Calculated properties

Q: What does RPBE give for MnRu3 [Cmmm]?
A: The calculated E_gap is 0.00 eV.

Task: estimate the HSE06@PBE result for ordered Cd0.5Zn0.5O [Pmn21, No. 31].
Answer: calculated E_gap 1.46 eV

Q: What does DFT (PBEsol) give for ScSi2NbO8 [I-4m2, No. 119] (using the LuSi2NbO8 cell parameters)?
A: The calculated E_gap is 2.82 eV.

When SrSe (Fm-3m) is measured, the band gap is 3.81 eV (single crystal, optical spectra).
Task: estimate the GW (G0W0 from PBE) result for rocksalt SrSe.
Answer: calculated E_gap 3.58 eV

Task: estimate the HSE06@PBE result for Ge4NF4Cl [Cm].
Answer: calculated E_gap 3.56 eV

Q: What does HSE06@PBE give for Ba3P6N8O6 [P-3, No. 147] (+4.5% [1-100]/[11-20] shear strain)?
A: The calculated E_gap is 5.99 eV.

In experiments on unstrained PdTe2 (P-3m1), the band gap is 0 eV (a metal, no gap).
Q: What does DFT (PBEsol) give for 1T-PdTe2 (+2.4% (0001) biaxial strain)?
A: The calculated E_gap is 0.00 eV.

Q: What does TPSS give for Zr2SiPb [Pmn21]?
A: The calculated E_gap is 0.00 eV.

Experimentally, unstrained TiS3 (P21/m) has a band gap of 1.3 eV.
Task: estimate the rSCAN result for TiS3 [P21/m] (on the lattice of HfS3).
Answer: calculated E_gap 0.74 eV

Task: estimate the DFT (PBE) result for FePt2Ni [P4/mmm] (+2% biaxial strain in the (110) plane).
Answer: calculated E_gap 0.00 eV

Q: What does DFT (PBE) give for Mg3B2Se6 [Pnnm, No. 58]?
A: The calculated E_gap is 1.31 eV.

Measurements on Cd0.25Zn0.75O (alloy, P63mc) find a band gap of 2.46 eV (film, near-band-edge luminescence).
Task: estimate the HSE06@PBE result for ordered Cd0.25Zn0.75O [Cm, No. 8] (+2% uniaxial strain parallel to [100]).
Answer: calculated E_gap 1.85 eV

Q: What does DFT (PBEsol) give for Zn2CuNi [Pmmm, No. 47] (-2.4% (010) biaxial strain)?
A: The calculated E_gap is 0.00 eV.

Measurements on PbSe (Fm-3m) find a band gap of 0.28 eV (300 K).
Q: What does WC give for rocksalt PbSe?
A: The calculated E_gap is 0.16 eV.

Task: estimate the DFT (PBE) result for Mg3Zn2O5 [C2/m].
Answer: calculated E_gap 2.54 eV

Q: What does DFT (PBEsol) give for Co3CdO4 [Pm-3m, No. 221] (remark: not the ground state)?
A: The calculated E_gap is 0.00 eV.

Task: estimate the PBE0@PBE result for ordered W0.5Mo0.5S0.25Se1.75 [P3m1, No. 156] ((0001) biaxial strain, ε∥ = -2.4%, ε⊥ = 0).
Answer: calculated E_gap 1.68 eV

Experiment gives W2LaNaO8 (I41/a) an optical gap of 4.07 eV (powder, UV absorption spectroscopy).
Q: What does DFT (PBE) give for W2LaNaO8 [I-4, No. 82]?
A: The calculated E_gap is 4.08 eV.

In experiments on SnO (P4/nmm), the band gap is 0.7 eV (indirect, optical absorption).
Q: What does r2SCAN+rVV10 give for SnO [Cmce, No. 64]?
A: The calculated E_gap is 1.59 eV.

Q: What does DFT-LDA give for a two-dimensional (2D) nanosheet of SnWS4?
A: The calculated E_gap is 0.00 eV.

In the lab, NaBiTi2O6 (alloy, R3c) shows a band gap of 3.26 eV (diffuse reflectance).
Q: What does DFT (PBEsol) give for NaBiTi2O6 [P4/mmm]?
A: The calculated E_gap is 1.94 eV.

Q: What does DFT (PBEsol) give for ordered CdZr0.5Hf0.5O3 [P4/mmm, No. 123]?
A: The calculated E_gap is 0.00 eV.

Q: What does GW (G0W0 from PBE) give for In2GaAlO6 [P-6m2] (+1% biaxial strain in the (0001) plane)?
A: The calculated E_gap is 3.30 eV.

Q: What does vdW-DF-C09 give for fluorite-type NiSi2 (+1.5% (111) biaxial strain)?
A: The calculated E_gap is 0.00 eV.